Crystal	Space group	System	Functional	Result	experiment
TiGe2O6	Cc	interstitial He	r2SCAN	E_bind (single He interstitial) -0.36 eV; relaxation volume Ω_rel of an interstitial helium atom 24.6 Å³; net spin moment change of the simulation cell after inserting one helium atom 0.00 μ_B	-
monoclinic Zr5Sc3Li2N9 (001) surface	Pm, no. 6	-	r2SCAN	surface energy per unit area 1.3 J/m^2	-
rhombohedral dihafnium nitride (10-17) surface	R-3m, no. 166	-	r2SCAN	vacuum work function 3.7 eV	-
rhombohedral ZnCuLuSe3	R3m, no. 160	-	r2SCAN	mean atomic volume 22 Å^3/atom	-
tetragonal PdW2Ta3Sb	I4/mmm, no. 139	-	r2SCAN	modulus of rigidity 39 GPa; Young's modulus (Y) 109 GPa	-
monoclinic Ni3Ca2O8	C2/m, no. 12	-	r²SCAN+U+rVV10	ΔHf -1.6 eV atom⁻¹	-
Sr2CeOsO6	P21/c	-	r2SCAN	magnetic moment per atom 0.0 μ_B/atom	-
orthorhombic NbTi3LaN5 (103) surface	Pmmn, no. 59	-	r2SCAN	vacuum work function 2.8 eV	-
tetragonal Ni2MgO4	P4122, no. 91	-	r²SCAN+U	maximum local magnetic moment 1.66 μ_B; saturation magnetization 0.34 T; min(E_non-FM) − EFM 1 meV per magnetic atom	-
SrPd5Sn3	Cmcm	-	r²SCAN+rVV10	modulus of rigidity 15 GPa; Young's modulus (Y) 42 GPa	-
B20 ruthenium monosilicide	-	-	HSE06	calculated minimum vertical gap between the valence and conduction bands 0.83 eV; calculated electronic band gap Eg with SOC included 0.65 eV	band gap 0.31 eV (activated resistivity), band gap 0.26 eV (electrical transport)
Ba2ZrNbO6	R3	-	HSE06	calculated minimum vertical gap between the valence and conduction bands 2.21 eV	-